When 2H-AlP is calculated with GFN1-xTB (tight binding), the isotropic shear modulus μ (Hill approximation) is 37.04 GPa, the E_VRH is 94.19 GPa, the elastic stiffness constant C11 is 122.7 GPa, the elastic stiffness constant C12 is 48.27 GPa, the elastic stiffness constant C13 is 33.95 GPa and the elastic stiffness constant C33 is 140.7 GPa.

We ran MACE-MPA-0+D3(BJ) (machine-learned potential) on MgSn3Zn2O6 [Pm] and found that its isotropic shear modulus μ (Hill approximation) is 25.36 GPa, its E_VRH is 67.61 GPa, its Poisson's ratio (Voigt–Reuss–Hill average) is 0.333, its longitudinal sound speed in the polycrystalline material is 4.278 km s⁻¹, its speed of sound (shear waves, polycrystal) is 2.140 km s⁻¹ and its Debye temperature from elastic constants is 288.7 K.

We ran EAM (force field) on Co3Pt2Ni3 [P4mm] and found that its isotropic shear modulus μ (Hill approximation) is 60.83 GPa, its E_VRH is 165.7 GPa, its elastic stiffness constant C11 is 243.2 GPa, its elastic stiffness constant C12 is 179.3 GPa, its elastic stiffness constant C13 is 179.3 GPa and its elastic stiffness constant C33 is 242.0 GPa.

When WS2 [P63/mmc] is calculated with GFN1-xTB (tight binding), the isotropic shear modulus μ (Hill approximation) is 36.82 GPa, the E_VRH is 92.52 GPa, the elastic stiffness constant C11 is 204.7 GPa, the elastic stiffness constant C12 is 40.03 GPa and the elastic stiffness constant C13 is 15.20 GPa. When WS2 (P63/mmc) is measured, the Young's modulus is 302.4 GPa (monolayer).

We ran PET-OMat-S (machine-learned potential) on SC16 GaAs and found that its isotropic shear modulus μ (Hill approximation) is 36.16 GPa, its E_VRH is 89.30 GPa, its elastic stiffness constant C11 is 105.5 GPa, its elastic stiffness constant C12 is 31.46 GPa, its elastic stiffness constant C44 is 35.58 GPa and its Poisson's ratio (Voigt–Reuss–Hill average) is 0.235. Measurements on GaAs (F-43m) find a shear modulus of 46.6 GPa, a Young's modulus of 116 GPa and a Poisson's ratio of 0.25.

When TiAlO3 [R3c] is calculated with SevenNet-l3i5 (machine-learned potential), the isotropic shear modulus μ (Hill approximation) is 79.66 GPa, the E_VRH is 212.1 GPa, the elastic stiffness constant C11 is 344.6 GPa, the elastic stiffness constant C12 is 183.7 GPa, the elastic stiffness constant C13 is 136.8 GPa and the elastic stiffness constant C33 is 296.8 GPa.

We ran PET-OMat-S (machine-learned potential) on trigonal Te [P3121] and found that its isotropic shear modulus μ (Hill approximation) is 11.56 GPa, its E_VRH is 29.95 GPa, its elastic stiffness constant C11 is 32.35 GPa, its elastic stiffness constant C12 is 15.34 GPa, its elastic stiffness constant C13 is 20.60 GPa and its elastic stiffness constant C33 is 49.28 GPa. Measurements on it find a shear modulus of 16 GPa (trigonal), a Young's modulus of 41.16 GPa (hexagonal), a C11 of 32.6 GPa (at room temperature, on a single crystal), a C12 of 8.45 GPa (single crystal), a C13 of 24.5 GPa (single crystal) and a C33 of 70 GPa (trigonal, single crystal).

When ZnHgSeTe [P3m1] (lattice parameters set to CdHgSeTe values) is calculated with PBE (remark: doubtful), the isotropic shear modulus μ (Hill approximation) is 11.59 GPa, the E_VRH is 29.98 GPa, the elastic stiffness constant C11 is 35.92 GPa, the elastic stiffness constant C12 is 20.43 GPa, the elastic stiffness constant C13 is 11.71 GPa and the elastic stiffness constant C33 is 59.56 GPa.

We ran PBE+D3(BJ) on MoSeTe [P-6m2] and found that its isotropic shear modulus μ (Hill approximation) is 41.14 GPa, its E_VRH is 97.95 GPa, its elastic stiffness constant C11 is 160.8 GPa, its elastic stiffness constant C12 is 35.16 GPa and its elastic stiffness constant C13 is 14.93 GPa.

We ran Stillinger-Weber (force field) on Zn3SSeTe [P3m1] and found that its isotropic shear modulus μ (Hill approximation) is 35.55 GPa, its E_VRH is 94.63 GPa, its elastic stiffness constant C11 is 163.3 GPa, its elastic stiffness constant C12 is 80.69 GPa, its elastic stiffness constant C13 is 59.99 GPa and its elastic stiffness constant C33 is 125.7 GPa.

When In2Al4NP5 [Cm] is calculated with PET-OMat-S (machine-learned potential), the isotropic shear modulus μ (Hill approximation) is 36.06 GPa, the E_VRH is 93.61 GPa, the Poisson's ratio (Voigt–Reuss–Hill average) is 0.298, the Vickers hardness (empirical model) is 5.445 GPa, the longitudinal sound speed in the polycrystalline material is 6.073 km s⁻¹ and the speed of sound (shear waves, polycrystal) is 3.258 km s⁻¹.

We ran PBE on zinc blende GaN [F-43m] and found that its isotropic shear modulus μ (Hill approximation) is 100.8 GPa, its E_VRH is 252.5 GPa, its elastic stiffness constant C11 is 250.1 GPa, its elastic stiffness constant C12 is 129.6 GPa and its elastic stiffness constant C44 is 142.3 GPa. In the lab, it shows a C11 of 285 GPa (4.7 K, picosecond acoustics). In the lab, GaN (F-43m) shows a Young's modulus of 293 GPa (film, Berkovich nanoindentation), a C12 of 149 GPa (film, 515 nm, 295 K, surface Brillouin scattering) and a C44 of 157.7 GPa (film, 515 nm, 295 K, surface Brillouin scattering). In the lab, GaN (P63mc) shows a shear modulus of 118 GPa.